Computed values

1. Rh$_9$TaZr$_2$ (space group P$\bar{3}$m1, No. 164): r2SCAN+SOC enthalpy of formation -0.71 eV atom⁻¹
2. Cl$_4$K$_2$O$_2$Ru (space group I4/mmm, No. 139): MACE-MPA-0 (machine-learned potential) lowest optical-branch frequency at the BZ center (negative for an imaginary mode) -44.03 cm^-1
3. Mg$_5$Si (space group P$\bar{6}$2m, No. 189): MS0 (remark: doubtful) average DOS within approximately ±0.2 eV of the Fermi level 0.337 states/eV per atom
4. L10 IrTa, uniaxially strained by +0.5% along [100]: r2SCAN lowest optical-branch frequency at the BZ center (negative for an imaginary mode) 123.4 cm^-1
5. InAl2BN4 (space group P-42m), +3.6% uniaxial strain along [001], other dimensions held: r2SCAN E$_{strained}$ − E$_{unstrained}$ 12.48 meV/atom, uniaxial stress (tension positive) 11.18 GPa
6. AsBeNa (space group P$\bar{6}$m2, No. 187): SCAN volume 18.8 Å³/atom; vs measured: AsBeNa (P63/mmc): volume = 18.85 Å³/atom (diffraction)
7. ScGaN2 (space group P2/m), -1.2% biaxial strain in the (100) plane: r2SCAN E$_{strained}$ − E$_{unstrained}$ 4.435 meV/atom, average in-plane stress (tensile positive) -5.809 GPa
8. Ga$_2$InP$_3$ (space group I$\bar{4}$m2, No. 119): TASK calculated band-gap energy 2.30 eV
9. ordered K$_{0.5}$Li$_{0.5}$CuBr$_2$ (space group I222, No. 23): LDA direction-averaged hole mass m$_h$ (harmonic mean) 1.071 m₀
10. ScCuPtSn (space group F-43m): PET-MAD-S 1.6 (machine-learned potential) volume 16.9 Å³/atom
11. Al$_2$CS (space group I$\bar{4}$2d, No. 122): r2SCAN unit-cell parameter a 5.009 angstrom, cell parameter along the c axis 9.676 angstrom, mass density 2.682 g/cm^3, mean nearest-neighbor separation 2.059 angstrom
12. Al$_4$PtRh$_3$ (space group Pmmm, No. 47), P = 1.5 GPa: PBEsol lowest optical-branch frequency at the BZ center (negative for an imaginary mode) 97.67 cm^-1
13. Ca4Cu4As2BiSb (space group Imm2): r2SCAN (remark: doubtful: the cell and its end members may not have kept one structure) mixing energy relative to Ca$_2$Cu$_2$AsSb and Ca$_2$Cu$_2$AsBi in the P$\bar{6}$m2 structure -0.462 meV/atom
14. BeCdSe$_4$Zn$_2$ (space group P$\bar{4}$2m, No. 111), fixed BeZn$_2$CdS$_4$ cell: evGW@r2SCAN calculated E$_g$ (direct) 3.608 eV
15. rock-salt GaTe (space group Fm$\bar{3}$m, No. 225): PBEsol volume 24.5 Å³/atom; vs measured: GaTe (C2/m): volume = 29.94 Å³/atom (diffraction)
16. 10H-SZn, under biaxial strain of -2.4% in the (0001) plane: HSE06 calculated E$_g$ (direct) 3.434 eV; vs measured: unstrained SZn (sphalerite, F-43m): band gap = 3.6 eV (at Γ)